formula  symmetry  case  method  volume [Å³/atom]  measured
Sc$_{2}$InAlO$_{6}$  R3  R3 ordered phase, 46% dissimilar pairs  MACE-MPA-0+D3(BJ) (machine-learned potential)  11.1  -
ZrSiO$_{4}$  P2  -  PBEsol  15.7  ZrSiO4 (I41/amd): volume 10.88 Å³/atom (diffraction)